Calculated properties

Compound, Space group, Method, Result, experiment
stillwellite-type SrBPO5, -, DFT-HSE06, D_calc 3.728 g/cm3; average nearest-neighbour interatomic distance 1.609 angstrom; unit-cell edge length a 6.875 angstrom; unit cell dimension c 6.836 angstrom; mean separation ⟨d⟩ between strontium and its 10 closest neighbors 2.723 angstrom, "density = 3.699 g/cm³ (trigonal, X-ray density), a = 6.885, c = 6.87 Å (diffraction)"
monoclinic Mn3FeB3C, Pm, DFT-r2SCAN, D_calc 6.588 g/cm3; average nearest-neighbour interatomic distance 1.937 angstrom; unit-cell edge length a 4.125 angstrom; b-axis lattice constant 2.869 angstrom; unit cell dimension c 5.646 angstrom; angle between the a and c axes of the conventional cell 90.92 °, -